Computed values

According to DFT (LDA), an isolated sheet of MnNiS₄ in C2/m (2L) has an electron work function of 6.04 eV.
At the hybrid DFT (HSE06) level, the (11-20) facet of Ga₂Al₂P₃As in P3m1 (9.7-Å-thick slab) shows a calculated minimum vertical band gap of 2.442 eV.
At the TM level, Sn2PbP2Se6 in P-3 (remark: doubtful: the cell isn't fully relaxed) shows a m_h* (harmonic average over directions) of 0.222 m_0 and an alloy formation enthalpy from the P-3 parent compounds Sn₃P₂Se₆ and Pb₃P₂Se₆ of 7.200 meV per atom.
At the HSE12s level, Ba_Sr in Sr₂ScPd₇P₃ in I-4m2 (1 of 4 replaced) shows a density of states N(E) averaged over approximately E_F ± 0.4 eV of 0.342 states/eV per atom.
According to EV93, the (110) surface of Au3In3Sn2 in Pmm2 (9.5 Å film) has an electron work function of 3.75 eV.
At the DFT (LDA) level, V_Rh[0] in a sheet of RhGaSe₃ (20 atoms per supercell) (remark: doubtful: the cell, or its vacuum, may be too small for this result) shows a total spin magnetic moment of the cell of 0.095 μ_B and a maximum atom-resolved spin moment of 0.022 μ_B.
At the DFT-PBEsol level, the (11-20) facet of Hf₂PSe in R3m (7.2-Å-thick slab) shows an electron work function of 3.96 eV.
At the DFT (r2SCAN) level, a neutral Sn vacancy in ScPtNiSn in F-43m (32-atom cell) shows a density of states N(E) averaged over approximately E_F ± 0.4 eV of 0.558 states/eV per atom.
According to DFT (r2SCAN), Geᵢ[0] in LaCoIrGe₂ in I-4m2 (25 atoms per supercell) has a maximum host-atom displacement of 1.408 Å.
According to hybrid DFT (HSE06), a (100) film of TaSiP (about 8 Å thick (on the ordered crystal's own axes), with V for the outermost Ta) has a net magnetic moment μ of 0.19 μ_B/atom.
At the MACE-MPA-0 (machine-learned potential) level, a neutral Ga vacancy (site 1 of 2) in Zn3Ga2Se6 in R3 (44-atom cell, from the pure elements) shows a defect formation energy of 3.55 eV.
At the HISS level, the (11-20) facet of InGa₃AsSb₃ in R3m (6.5-Å-thick slab) shows a calculated energy band gap of 0.81 eV.
According to DFT (r2SCAN), the (110) facet of MgRh₂In in Fm-3m (8.9-Å-thick slab) has a calculated energy band gap of 0.00 eV.
According to DFT-PBEsol, the (110) facet of MnP-type IrSi in Pnma (5.6-Å-thick slab) has an electron work function of 4.92 eV. Experiment gives IrSi (Pnma) a work function of 5.08 eV (photoemission in UHV).
According to DFT (r2SCAN), AgTeCl6 in Fm-3m has a mean atomic volume of 32.6 Å3/atom.
According to HSE12s, a neutral Ti vacancy (site 1 of 2) in Ti8AlC4 in I4/m (26-atom cell) has a density of states N(E) averaged over approximately E_F ± 0.4 eV of 0.493 states/eV per atom.